DFT results

Crystal & Symmetry & Method & Result & expt. \\
\hline
AlB2-type VB2 & P6/mmm & PBE & cell volume per atom 7.8 Å3/atom & volume = 7.82 Å³/atom (diffraction) \\
ordered InAs$_{0.4}$Sb$_{0.6}$ & R3m, no. 160 & PET-OMat-S (machine-learned potential) & formation energy per atom -0.14 eV/atom & - \\